Simulation summary

crystal	symmetry	case	measured	theory	result
Zr4AsP	Imma	-	-	LDA	density of states within about 0.4 eV of the Fermi level 0.608 states/eV per atom
antiperovskite La3InN	Pm-3m	-	-	HSEsol	density of states within about 0.4 eV of the Fermi level 0.361 states/eV per atom
Zr3Nb2MoN6	P3m1	-	-	BLYP	density of states within about 0.4 eV of the Fermi level 0.413 states/eV per atom
Mn6InGaC2	Fm-3m	-	-	HISS	density of states within about 0.4 eV of the Fermi level 0.125 states/eV per atom; spin polarisation near the Fermi level 63.49 %; largest spin moment on one atom 3.990 μB; energy of mixing from Mn3InC and Mn3GaC in the Pm-3m structure 1.271 meV/atom
SrPd2Sn	C2/m	-	-	PBEsol	density of states within about 0.4 eV of the Fermi level 0.527 states/eV per atom; highest zone-centre vibration of the computed cell 196.4 cm⁻¹
MnPt (platinum manganese)	P4/mmm	-	ordered moment = 4.3 μB (powder, for Mn, 295 K, neutron diffraction)	r2SCAN	density of states within about 0.4 eV of the Fermi level 0.337 states/eV per atom; highest zone-centre vibration of the computed cell 219.5 cm⁻¹; largest spin moment on one atom 4.110 μB
V4SnTe8	F-43m	-	-	PBEsol	density of states within about 0.4 eV of the Fermi level 0.556 states/eV per atom; spin polarisation near the Fermi level -24.35 %; shear modulus (Hill average) 28.24 GPa; Young's modulus (Hill average) 72.26 GPa; elastic constant C11 88.36 GPa; elastic constant C12 37.70 GPa
YRhSi	P4/nmm	-	-	PBEsol	density of states within about 0.4 eV of the Fermi level 0.652 states/eV per atom
YLu3Al4	Im-3m	-	-	r2SCAN-L	density of states within about 0.4 eV of the Fermi level 0.429 states/eV per atom; energy of mixing from YAl and LuAl in the Pm-3m structure 4.549 meV/atom
FeNi2HgN	P4/mmm	-	-	vdW-DF-C09	density of states within about 0.4 eV of the Fermi level 0.889 states/eV per atom; spin polarisation near the Fermi level -32.59 %; largest spin moment on one atom 2.260 μB
Sc6CoNi3Zn2	I4mm	-0.8% biaxial strain in the (001) plane	-	r2SCAN	density of states within about 0.4 eV of the Fermi level 0.636 states/eV per atom; energy relative to the unstrained cell 1.382 meV/atom; mean in-plane stress, positive in tension -1.538 GPa
KRbAuBr3Cl	Pm	-	-	PBEsol	density of states within about 0.4 eV of the Fermi level 0.300 states/eV per atom; shear modulus (Hill average) 6.70 GPa; Young's modulus (Hill average) 16.98 GPa; highest zone-centre vibration of the computed cell 239.0 cm⁻¹; energy of mixing from Rb2AuBr3Cl and K2AuBr3Cl in the Amm2 structure 0.574 meV/atom; Poisson's ratio (Hill average) 0.267
Y4Cu3AgSn2	Cm	-	-	LDA	density of states within about 0.4 eV of the Fermi level 0.670 states/eV per atom
Ba2SrLa3Ca6	I4mm	(110)-plane biaxial strain: +1.5%	-	PBEsol	density of states within about 0.4 eV of the Fermi level 1.518 states/eV per atom; energy relative to the unstrained cell 1.287 meV/atom; mean in-plane stress, positive in tension 0.325 GPa
ZrTe	P-6m2	-	-	r2SCAN	density of states within about 0.4 eV of the Fermi level 0.234 states/eV per atom
Nb3SeTe8	C2/m	+1.12% [100]/[010] shear strain	-	LDA	density of states within about 0.4 eV of the Fermi level 0.688 states/eV per atom